DFT results

RPBE predicts that the (111) surface of Tl7La in Fm-3m (slab: large) (remark: relaxed again to a volume 9% larger than its try's) has a H adsorption energy (RPBE) of 0.25 eV, a ΔE_CO* (RPBE) of -0.56 eV and a RPBE adsorption energy difference ΔE_H − ΔE_CO of 0.81 eV.
r2SCAN gives UZr3C4 in P2/c a bulk modulus B0 of 227 GPa.
r2SCAN predicts that MoTi2B4C in R3m has a ΔEf of -0.9 eV atom⁻¹.
r2SCAN predicts that the (001) surface of ThCo2La2BaO8 in P4/mmm (remark: may be polar) has a surface energy σ of 1.6 J/m².
r2SCAN predicts that BeZn2Si3As6 in Pna21 has a magnetic moment of 0.0 μB per atom.
HSE06 gives zinc-blende MnSe in F-43m a calculated band gap of 3.2 eV. Measurements on MnSe (F-43m) find a band gap of 3.4 eV (film).
PBEsol predicts that Li2LaSi2C in I4/mmm has a ΔEf of -0.3 eV atom⁻¹.
r2SCAN predicts that Hf2SiN4 in Fd-3m has a modulus of elasticity in shear of 158 GPa and a Young's modulus E of 392 GPa.